* β-Zn2V2O7 (C2/m): HSEsol theoretical lowest direct bandgap 4.114 eV
* Rb2UO4 (I4/mmm): HSE06 volume 19.0 Å3/atom
* Sn2TiO4 (P42/mbc), -1.5% uniaxial strain along [110]: DD-RSH-CAM theoretical lowest direct bandgap 2.208 eV; vs expt.: unstrained Sn2TiO4 (P42/mbc): band gap = 1.5 eV (powder, surface photovoltage spectroscopy)
* Mn4Ir3PtSn4 (P-43m), ↑↑↓↓: PBEsol average distance from each atom to its closest neighbor 2.624 Å
* BaMgZnGa2 (C2): MS-PBEl density of electronic states g(E) within roughly 0.4 eV on either side of the Fermi level 0.449 states/eV per atom
* Sc2Hf2CoIrCu2 (P-4m2), +4.5% (100) biaxial strain, out-of-plane dimension fixed: r²SCAN average distance from each atom to its closest neighbor 2.797 Å, shortest Hf–neighbor distance in the first coordination shell 2.774 Å, first-shell Hf bond distance (max.) 3.431 Å
* LiNbO3-type MgTiO3, +0.75% [1-100] uniaxial strain: PBEsol hole eff. mass (directional harmonic avg.) 1.901 m_e, E_strain 0.425 meV/atom, longitudinal stress in uniaxial tension (+) or compression (−) 1.781 GPa
* In2Ga3P4As (Cm): r²SCAN theoretical E_gap 1.24 eV
* LiAsO2 (P2_1/m): HSE06+BSE electron–hole binding energy of the lowest direct excitonic state 0.860 eV, E_opt (first bright exciton) 3.267 eV, RI at 589 nm (incl. excitons) 2.126
* MnNi10 (C2/m), uniaxial strain ∥ [010]: +3.6%, transverse dimensions constant: r²SCAN density of electronic states g(E) within roughly 0.4 eV on either side of the Fermi level 1.000 states/eV per atom, near-E_F spin polarization -68.27 %, maximum site-projected spin moment 3.584 μB
* Ti2Cu7 (Fmmm), in the unit cell of Ti2Co7: PBEsol theoretical E_gap 0.00 eV
* Ba2NiFe2O6 (Cmce): r²SCAN maximum site-projected spin moment 3.840 μB
* HfNbO4 (C2/m): r²SCAN formation energy from the elements -3.25 eV per atom
* NbCo2Ge (Fm-3m): SCAN density of electronic states g(E) within roughly 0.2 eV on either side of the Fermi level 0.315 states/eV per atom, mean magnitude of the group velocity on the Fermi surface 4.448 10⁵ m/s, near-E_F spin polarization 81.21 %, maximum site-projected spin moment 1.421 μB
* LaAgO3 (Ama2): r²SCAN hole eff. mass (directional harmonic avg.) 2.137 m_e
* Nb3Ru4In (R-3m): MACE-MPA-0 (machine-learned potential) (remark: without LO-TO splitting) highest Γ-point phonon frequency 196 cm-1
* Sn2VMo2Se10 (P-3m1): PBEsol+DMFT largest long-lived d-shell local moment in the paramagnetic state 1.283 μB, largest equal-time local magnetic moment of any d shell 2.122 μB, mass enhancement factor 1.967
* C10H15N3O8 (P1), at 2 GPa: LDA (remark: doubtful) conduction-band effective mass 4.14 m_e
* Hf2MoSiC4 (P3m1), 40% unlike-species pairs, P3m1 ordering: r²SCAN volume 13.6 Å3/atom
* PuAl3 (R-3m): BEEF-vdW (remark: not the ground state) magnetic moment 1.37 μB/atom
* Ba3BiAs4 (Immm), +1.5% [001] uniaxial strain: r²SCAN cell length a 4.862 Å, cell parameter along the b axis 6.444 Å, lattice parameter c 17.41 Å, mass per unit volume 5.605 g cm⁻³, average distance from each atom to its closest neighbor 2.868 Å, shortest As–neighbor distance in the first coordination shell 2.446 Å
* PbHgZnTe3 (I4mm), at 1 GPa: r²SCAN volume 28.5 Å3/atom
* La2Fe4AsPN2 (Amm2), ferromagnetic: HSE06 (remark: doubtful: it relaxed to a cell whose proportions differ from the given one's by over 8%) theoretical E_gap 0.00 eV
* C6H18Si2Po (C2/c): SG4 hole eff. mass (directional harmonic avg.) 2.803 m_e